Computed values

compound, symmetry, case, method, remark, result, experiment
CdMnSeTe, R3m, -, PBEsol, not the ground state; doubtful, conduction-band effective mass 0.73 m0, -
CSi3, P-4m2, -, GFN1-xTB (tight binding), -, K0 129 GPa, -
TiTaO4, P-42_1m, -, r²SCAN, doubtful: the gap is so narrow that the bands may be crossed or inverted, theoretical electronic band gap 0.1 eV, -
TaW7, P2/m, -, GFN1-xTB (tight binding), -, volume 17 A^3/atom, -
V2NiS5, -, "sheet, on the lattice of Ta2NiS5", PBE, doubtful: the gap is so narrow that the bands may be crossed or inverted, theoretical lowest direct bandgap 0.149 eV, -
TaMo2S4TeSe, -, two-dimensional structure, MS2, doubtful, work function φ 5.2 eV, -
trisodium antimonide, Pmm2, -, r²SCAN, -, volume 28 A^3/atom, Na3Sb (P63/mmc): volume = 29.48 Å³/atom (diffraction)
In2GaNAs2, P3m1, under 4.5 GPa pressure, PET-OMAD-S (machine-learned potential), -, volume 21 A^3/atom, -